Mg2Zn3S4Se in I-4m2 by PBEsol → C33 90.70 GPa, C44 29.36 GPa, Voigt-Reuss-Hill Poisson ratio ν_VRH 0.339, isotropic aggregate VP 5.274 km s⁻¹, transverse elastic wave velocity in the polycrystal 2.605 km s⁻¹, Debye temperature ΘD from the average sound velocity 315.1 K
rhombohedral Rb3NbSe3Te in R3m, neutral Nb on the Te site, supercell of 32 atoms by vdW-DF-cx → net μ_spin per cell 5 μ_B, maximum spin magnetic moment on a single atom 2.520 μ_B
orthorhombic MnFePt6Ni in Fmm2 by r²SCAN → volume 14.4 Å3/atom
wolframite InTaO4 in P2/c by PBEsol → volume 12.0 Å3/atom; vs experiment: volume = 11.98 Å³/atom (diffraction)
(100) tetragonal CaCu2GeSe4 surface in I-42m, d_slab = 9.1 Å by HSE06 → E_vac − E_CBM 3.72 eV
(001) tetragonal YIr4Ga6 surface in I-42m, d_slab = 4.6 Å by HISS (remark: doubtful: it includes the strain energy of another functional's geometry) → surface energy γ 1.85 J/m2
orthorhombic GeSi8C in Imm2, P incorporated on the Si sublattice (site 5 of 8), 1 out of 40 by r²SCAN → lattice parameter along the a axis 3.708 Å, length of lattice vector b 3.697 Å, c 26.31 Å, ⟨d⟩ from the doped site to its 4 NNs 2.299 Å, change in cell volume per atom -0.477 %
monoclinic V2OH2F2 in C2/c by HISS (remark: doubtful: the cell and its end members may not have kept one structure) → energy relative to the composition-weighted average of V2OF4 and V2OH4 in their C2/c forms -181.4 meV atom⁻¹
rhombohedral Sc3Pd4Ag in R-3m by HSE03 → electronic density of states near the Fermi level (within about 0.4 eV) 0.498 states/eV per atom
(010) orthorhombic Ta2Au surface in Fmmm, d_slab = 10.6 Å by r2SCAN+D3(BJ)-ATM+SOC → workfunction 4.54 eV
(100) tetragonal Nb2MoGa2 surface in P4/mbm, d_slab = 6.7 Å by optB88-vdW → electronic density of states near the Fermi level (within about 0.2 eV) 0.918 states/eV per atom
monoclinic CsHgFCl2 in P21/m, O incorporated on the F sublattice, 1 out of 6 by PBEsol → net μ_spin per cell 1 μ_B
triclinic Cd4HgSeTe4 in P1 by PBEsol (remark: doubtful: the gap is so narrow that the bands may be inverted) → orientationally averaged effective hole mass (harmonic average) 0.075 mₑ
YRuSb2 in P4/nmm, (101) surface, 11.8 Å film by HSE06 (remark: doubtful: it includes the strain energy of another functional's geometry) → surface energy γ 1.03 J/m2
Ta2NbC3 in P-3m1, neutral C vacancy (site 3 of 3), 48-atom cell by r²SCAN → electronic density of states near the Fermi level (within about 0.4 eV) 0.326 states/eV per atom
tetragonal KTlCl4 in I41/a by PET-OMat-S (machine-learned potential) → volume 33.3 Å3/atom; vs experiment: volume = 30.33 Å³/atom (diffraction)